DFT results

[PBE+D3(BJ)-ATM] ScPO4 in I-4, #82, same cell size and shape as AlPO4 (remark: without LO-TO splitting): highest-frequency Γ mode without LO–TO splitting = 996 cm^-1
[MACE-MPA-0 (machine-learned potential)] ordered In0.5GaAl0.5O3 in R3, #146, ordering with R3 symmetry, 46% of pairs unlike: volume = 10.5 Å³/atom
[GGA-PBEsol] defect chalcopyrite Ga2HgSe4, uniaxial strain ∥ [001]: -0.75%: volume = 25.3 Å³/atom
[GGA-PBE] CoVSi in F-43m, #216, (001)-plane biaxial strain: -3%, cell clamped out of plane: electron band mass = 0.27 m_0
[GGA-PBE] Ba4As2O in I4/mmm, #139, same cell size and shape as Sr4As2O (remark: doubtful: the gap is so narrow that the bands may be inverted): direction-averaged hole mass mh (harmonic mean) = 0.117 m_0
[PET-MAD-S 1.6 (machine-learned potential)] Hg3Cu2Pt3 in P4mm, #99: E_f = 0.05 eV per atom
[GGA-PBE] ZnSiP2 in P3m1, #156: DOS within ~0.2 eV of EF = 0.212 states/eV per atom, average Fermi velocity = 3.376 10⁵ m/s
[LDA] AuP2SbSe6 in C2, on the lattice of AgP2SbSe6: theoretical minimum direct energy gap = 1.098 eV
[MACE-MPA-0 (machine-learned potential)] ordered MgGe0.5Si0.5O3 in R3, #146: shear modulus (VRH average) = 105.6 GPa, Young's modulus (Voigt–Reuss–Hill average) = 263.9 GPa, elastic modulus C11 = 372.1 GPa, elastic modulus C12 = 131.6 GPa, elastic modulus C13 = 70.46 GPa, elastic modulus C33 = 309.6 GPa
[PET-OMat-S (machine-learned potential)] HfErC4 in Pmmm, #47, (010) biaxial strain, ε = +0.5%: E(ε) − E(0) = 0.736 meV/atom, average of the two in-plane principal stresses (tension taken as positive) = 2.264 GPa
[revPBE] In3PSb2 in P3m1: DOS within ~0.2 eV of EF = 0.048 states/eV per atom
[LDA] L12 GaFe3, uniaxial strain ∥ [001]: -1.5%: DOS within ~0.2 eV of EF = 0.652 states/eV per atom, average Fermi velocity = 2.569 10⁵ m/s, electron spin polarization in an energy window around EF = 1.99 %, highest spin magnetic moment among all atomic sites = 2.212 Bohr magnetons [measured: unstrained GaFe3 (Fm-3m): ordered moment 1.7 μB (for Fe)]
[r²SCAN] NbScBa2O6 in Amm2, #38: volume = 14.2 Å³/atom
[GGA-PBE] CoCdO2 in P-4m2, #115, uniaxial strain ∥ [110]: -1%: highest spin magnetic moment among all atomic sites = 2.518 Bohr magnetons
[PBE+D3(BJ)] PtTe in R-3m, #166, (0001) biaxial strain, ε = -1%: DOS within ~0.2 eV of EF = 0.483 states/eV per atom, average Fermi velocity = 8.077 10⁵ m/s, E(ε) − E(0) = 2.100 meV/atom, average of the two in-plane principal stresses (tension taken as positive) = -1.505 GPa
[LDA] SnZrSrBaO6 in Pmmm, #47: theoretical density = 6.411 g/cm^3, nearest-neighbor distance averaged over all atoms = 2.210 Å, lattice parameter a = 4.114 Å, lattice parameter b = 5.774 Å, unit cell dimension c = 5.789 Å, mean Sn-site bond distance (CN = 6) = 2.041 Å
[RPBE] ordered Cd0.25Zn0.75O in Cm, #8: electron band mass = 0.10 m_0
[r²SCAN] beta-Co, starting from orthorhombic Fmmm: DOS within ~0.2 eV of EF = 0.659 states/eV per atom, average Fermi velocity = 5.337 10⁵ m/s, electron spin polarization in an energy window around EF = -63.05 %, highest spin magnetic moment among all atomic sites = 1.854 Bohr magnetons [measured: Co (cubic close-packed (fcc), nanocrystalline, Fm-3m): ordered moment 1.8 μB (film, 21.6 nm, for Co, 300 K, SQUID magnetometry)]
[LDA] ordered Ti0.5Hf0.5C in P4/mmm, #123: volume = 11.0 Å³/atom
[GGA-PBE] RbOH in Cmcm, +1% biaxial strain in the (001) plane: lowest optical phonon frequency at Γ (imaginary shown as negative) = -129.1 cm^-1
[GGA-PBE] Fe2LaBSi in Cmcm, #63: E_f = -0.31 eV per atom
[EAM (force field)] Co9Mo in P-6m2, #187, (0001) biaxial strain, ε = -1.6%: volume = 11.5 Å³/atom
[HSE06] NiCo2Li3O6 in C2/m, #12: magnetic moment = 0.08 μ_B/atom
[PW91] PtCo3GeSi3 in R3, #146: theoretical band-gap energy = 0.00 eV
[GGA-PBE] ordered Ge0.25Si0.75O2 in Cmmm, #65, uniaxial strain ∥ [010]: -0.75%: lattice parameter a = 6.041 Å, lattice parameter b = 6.052 Å, unit cell dimension c = 5.512 Å, theoretical density = 4.695 g/cm^3, nearest-neighbor distance averaged over all atoms = 1.792 Å, shortest Si–neighbor distance in the first coordination shell = 1.776 Å
[GGA-PBEsol] ScLaO3 in P3m1, #156: ε(0) = 23.7 [measured: ScLaO3 (Pnma): static permittivity 30 (298 K)]
[r2SCAN+SOC] Ba2SnTiO6 in Fm-3m, at 3 GPa: theoretical minimum direct energy gap = 3.542 eV
[r²SCAN] Heusler AlFe2V, uniaxial strain ∥ [001]: -3%: volume = 11.1 Å³/atom
[GGA-PBEsol] Pd3Mg2O8 in P6_3mc, #186: electron band mass = 1.35 m_0
[revPBE] ReTiS4 in P-6m2, #187, P = 4 GPa: DOS within ~0.2 eV of EF = 0.745 states/eV per atom
[GGA-PBEsol] NbLaN2Br2 in Pmm2, #25 (remark: doubtful): direction-averaged hole mass mh (harmonic mean) = 0.862 m_0
[SevenNet-l3i5 (machine-learned potential)] Ni2PtFe in Pmm2, #25, uniaxial strain ∥ [100]: +1.5%: volume = 12.5 Å³/atom